Q: What does optB88-vdW give for ordered Hg0.5Zn0.5SnO3 in R3 (remark: doubtful)?
A: The orientationally averaged effective hole mass (harmonic average) is 2.692 m₀.

Experiment gives NiAs2 (β, rammelsbergite, marcasite type, Pnnm) a band gap of 0.05 eV (ceramic, approximate thermal gap from 400-500 K data, sintered sample, resistivity versus temperature).
Task: estimate the r²SCAN result for pyrite-type nickel diarsenide in Pa-3.
Answer: calculated electronic band gap 0.00 eV

Q: What does PBE+U give for Co1 Cr1 F7 Na2 in C2/m?
A: The lattice parameter a is 12.91 Å, the b lattice parameter is 7.323 Å, the lattice parameter c is 7.595 Å and the β (conventional cell) is 125.9 degrees.

Task: estimate the CHGNet 0.3.0+D3(BJ) (machine-learned potential) result for SnSSe in P3m1 (-2.4% biaxial strain in the (0001) plane).
Answer: strain energy Es 5.712 meV per atom and mean in-plane stress σ∥ (positive = tensile) -1.606 GPa

Task: estimate the r²SCAN result for ordered Sn0.25Ge0.25Si0.5O2 in P321 (P321 chemical order, 100% hetero-pairs).
Answer: calculated electronic band gap 3.53 eV

Q: What does RPBE give for ordered Nb0.5Ta0.5VSi2 in Pmmm?
A: The DOS near EF (about ±0.2 eV) is 0.581 states/eV per atom.

Task: estimate the rev-vdW-DF2 result for Se6 Sn2 Zr1 in C2/m.
Answer: volume 26.1 Å³ per atom

Experimentally, VS (P63/mmc) has a volume of 14.21 Å³/atom (diffraction).
Task: estimate the GGA-PBEsol result for VS in Cmcm.
Answer: volume 12.8 Å³ per atom

Q: What does MACE-MPA-0 (machine-learned potential) give for N3 Ta2 V1 in P3?
A: The stiffness matrix element C44 is 86.45 GPa, the Hill-averaged Poisson ratio is 0.350, the longitudinal wave speed cL in a polycrystal is 5.902 km/s, the polycrystalline shear wave velocity is 2.833 km/s and the Debye temperature (elastic) is 430.0 K.

Experiment gives In0.5Ga0.25Al0.25P (alloy, F-43m) a band gap of 2.25 eV (disordered alloy, at direct-indirect crossover composition).
Q: What does TASK give for ordered In0.5Ga0.25Al0.25P in P3m1 (P3m1 chemical order, 10% hetero-pairs)?
A: The calculated electronic band gap is 1.52 eV.

Task: estimate the GGA-PBEsol result for O3-NaScO2 in R-3m ((0001) plane strained biaxially by +4.5%).
Answer: calculated smallest direct gap 4.422 eV

Q: What does GGA-PBEsol give for ordered W0.5Mo0.5 in R-3m?
A: The DOS near EF (about ±0.2 eV) is 0.754 states/eV per atom and the mean carrier speed at the Fermi energy is 6.861 10⁵ m/s.

Q: What does GGA-PBEsol give for Ag2BiO3 in Pc (remark: doubtful: it relaxed to a cell whose proportions differ from the given one's by over 8%)?
A: The orientationally averaged effective hole mass (harmonic average) is 1.301 m₀.

Task: estimate the r²SCAN result for ferroelectric orthorhombic zirconia (+2% biaxial (001) strain at constant perpendicular cell length).
Answer: nearest-neighbor distance averaged over all atoms 2.082 Å, shortest O–neighbor distance in the first coordination shell 2.058 Å and distance from oxygen to the furthest atom in its first coordination sphere 2.378 Å

As measured, In0.5Ga0.5P (alloy, F-43m) at ambient pressure has a band gap of 1.9 eV (298 K, direct, disordered, lattice-matched to GaAs, spectroscopic ellipsometry).
Q: What does HSE06@PBE give for ordered In0.5Ga0.5P in Cm (pressurized to 1.5 GPa)?
A: The calculated electronic band gap is 2.01 eV.

Measurements on As2 Mn2 Sr1 (trigonal CaAl2Si2-type, P-3m1) find an ordered moment of 3.6 μB (for Mn, neutron diffraction).
Q: What does GGA-PBEsol give for As2 Mn2 Sr1 in P-3m1 (moments aligned ferromagnetically)?
A: The DOS near EF (about ±0.4 eV) is 0.814 states/eV per atom, the DOS spin polarization near EF is -8.45 % and the max. atomic spin moment ms is 2.372 Bohr magnetons.